At the GGA-PBEsol level, tetragonal ordered Hf$_{0.25}$Zr$_{0.25}$Ti$_{0.5}$O$_2$ (space group P$\bar{4}$m2, tetragonal) (-0.8% biaxial strain in the (110) plane) (remark: without LO-TO splitting) shows a highest zone-center phonon frequency of 684 cm-1.
At the GGA-PBE level, Hf2CN (space group P4/mmm) (+3% biaxial strain in the (100) plane, other dimensions held) shows a mean distance to the nearest neighbour of 2.331 Å, a shortest distance from C to its first shell of neighbours of 2.331 Å and a longest distance from C to its first shell of neighbours of 2.363 Å.
At the GGA-PBEsol level, AsIn3O6 (space group R3) shows a formation energy of -1.45 eV/atom.
According to GGA-PBE, rhombohedral Li$_2$NbOsO$_6$ (space group R$\bar{3}$, rhombohedral) has a density of states within about 0.2 eV of the Fermi level of 0.428 states/eV per atom, a spin polarisation near the Fermi level of 46.46 % and a largest spin moment on one atom of 1.272 μB.
At the GGA-PBEsol level, trigonal ordered In$_{0.5}$Ga$_{0.5}$N (space group P3m1, trigonal) shows a shear modulus (Hill average) of 71.28 GPa, a Young's modulus (Hill average) of 185.2 GPa, an elastic constant C11 of 248.2 GPa, an elastic constant C12 of 105.7 GPa and an elastic constant C13 of 91.82 GPa.
According to PET-OMat-S+D3(BJ) (machine-learned potential), zinc-blende BeS (space group F-43m) has a volume of 14.0 Å³/atom.
According to revTPSS, rhombohedral Cu$_3$SbSe$_4$ (space group R3m, rhombohedral) (at 4.5 GPa) has a density of states within about 0.2 eV of the Fermi level of 0.537 states/eV per atom.
According to GGA-PBE, rhombohedral Pb$_2$NBr (space group R$\bar{3}$m, rhombohedral) has a density of states within about 0.2 eV of the Fermi level of 0.131 states/eV per atom.
According to PBE+D3(BJ), monoclinic silicon diselenide (space group P2$_1$/c, monoclinic) has an energy relative to the Ibam structure of -17.50 meV/atom.
At the HSE03 level, rhombohedral zinc germanium arsenide (space group R3m, rhombohedral) shows a calculated band gap of 0.00 eV. In experiments on ZnGeAs2 (I-42d), the band gap is 1.15 eV.
At the GGA-PBE level, monoclinic MnSbSe$_2$I (space group C2/m, monoclinic) (+3% biaxial strain in the (001) plane) shows a lattice constant a of 13.89 Å, a lattice constant b of 4.183 Å, a lattice constant c of 10.02 Å, a density of 5.276 g/cm³, a mean distance to the nearest neighbour of 2.689 Å and a shortest distance from Se to its first shell of neighbours of 2.624 Å. When MnSbSe2I (C2/m) is measured, a = 13.319, b = 4.036, c = 10.105 Å (153 K, X-ray diffraction, on the paper's own axes).
According to GGA-PBE, monoclinic MnCoSb$_2$As$_2$ (space group Pm, monoclinic) (at 8 GPa) has a net magnetic moment of 0.13 μB/atom.
At the MACE-MPA-0 (machine-learned potential) level, monoclinic Ge$_{13}$C$_3$ (space group Cm, monoclinic) shows a lowest optical phonon at the zone centre (negative if imaginary) of 69.70 cm⁻¹.
At the GGA-PBEsol level, tetragonal Ba$_2$Ti$_2$Fe$_2$As$_4$O (space group I4/mmm, tetragonal) (+6.75% shear strain between [001] and [110]) shows a mean distance to the nearest neighbour of 2.437 Å, a shortest distance from Fe to its first shell of neighbours of 2.290 Å and a longest distance from Fe to its first shell of neighbours of 2.310 Å.
At the rev-vdW-DF2 level, trigonal CdGe$_2$I$_6$ (space group P$\bar{3}$m1, trigonal) (+0.75% shear strain between [11-20] and [1-100]) shows a hole mass (harmonic mean over directions) of 1.164 m_e, an energy relative to the unstrained cell of 0.098 meV/atom and a shear stress of 0.102 GPa.
At the DFT-LDA level, 1T-hafnium disulfide (-1.5% biaxial strain in the (0001) plane) shows an energy relative to the unstrained cell of 5.805 meV/atom and a mean in-plane stress, positive in tension of -2.841 GPa.
According to HSE06@PBE, Na3Cl2I (space group P-3m1) has a calculated smallest direct gap of 3.844 eV.
According to GGA-PBEsol, B2 ruthenium aluminide (space group Pm$\bar{3}$m, cubic) has a density of states within about 0.2 eV of the Fermi level of 0.778 states/eV per atom, a mean Fermi velocity of 5.691 10⁵ m/s, a shear modulus (Hill average) of 115.0 GPa, a Young's modulus (Hill average) of 293.2 GPa, an elastic constant C11 of 332.6 GPa and an elastic constant C12 of 158.7 GPa. Measurements on it find a shear modulus of 106 GPa (polycrystal, experimental column of Table 8) and a Young's modulus of 267 GPa.
According to PBE+D3(BJ), orthorhombic AuBiBr$_4$ (space group Cmmm, orthorhombic) has a density of 6.149 g/cm³, a mean distance to the nearest neighbour of 2.810 Å, a lattice constant a of 9.312 Å, a lattice constant b of 10.20 Å, a lattice constant c of 4.128 Å and a mean distance from the Br site to its first shell of neighbours of 2.827 Å.
At the GGA-PBEsol level, tetragonal LaYGa$_2$O$_6$ (space group P4/mmm, tetragonal) shows a formation energy of -2.64 eV/atom.
At the SevenNet-0 (machine-learned potential) level, RuPt4 (space group I4/mmm) (-1.5% biaxial strain in the (001) plane) shows a volume of 15.3 Å³/atom.
According to GGA-PBEsol, TaNbCN (space group R3m) (+2% biaxial strain in the (0001) plane) has a volume of 11.1 Å³/atom.
According to GGA-PBEsol, LiIn (space group Fd-3m) (remark: doubtful) has a density of 5.196 g/cm³. Measurements on it find a density of 5.158 g/cm³ (single crystal, 293 K).
According to HSEsol, orthorhombic CuTa$_3$O$_8$ (space group Pmmn, orthorhombic) has a calculated smallest direct gap of 1.782 eV.
At the r²SCANh level, rhombohedral La$_2$FeGaO$_6$ (space group R$\bar{3}$, rhombohedral) (on the lattice of La2FeAlO6) shows a largest spin moment on one atom of 3.987 μB.
At the r²SCAN+rVV10 level, rhombohedral In$_3$Ga$_3$WO$_{12}$ (space group R3, rhombohedral) (-2% biaxial strain in the (0001) plane) shows an energy relative to the unstrained cell of 6.529 meV/atom and a mean in-plane stress, positive in tension of -4.162 GPa.
According to GGA-PBE, rhombohedral PbNi$_3$SnS$_2$ (space group R$\bar{3}$m, rhombohedral) (-1.2% biaxial strain in the (0001) plane) has a volume of 17.4 Å³/atom.
At the HSE06@PBE level, orthorhombic indium niobate (space group Cmmm, orthorhombic) shows a calculated band gap of 4.05 eV.
At the GGA-PBEsol level, B2 MgAg (space group Pm-3m) shows a density of states within about 0.2 eV of the Fermi level of 0.285 states/eV per atom, a mean Fermi velocity of 12.87 10⁵ m/s and a melting point of 1102 K. Experimentally, it has a melting point of 1093 K.
At the SevenNet-l3i5 (machine-learned potential) level, rhombohedral ordered K$_{0.5}$Li$_{0.5}$NbO$_3$ (space group R32, rhombohedral) shows a formation energy of -2.38 eV/atom.
At the GGA-PBE level, orthorhombic FeCoB$_2$ (space group Pmn2$_1$, orthorhombic) shows a formation energy of -0.37 eV/atom.
According to DFT-LDA, monoclinic ordered Sn$_{0.5}$Si$_{1.5}$GeC (space group Cm, monoclinic) has a density of states within about 0.2 eV of the Fermi level of 0.254 states/eV per atom.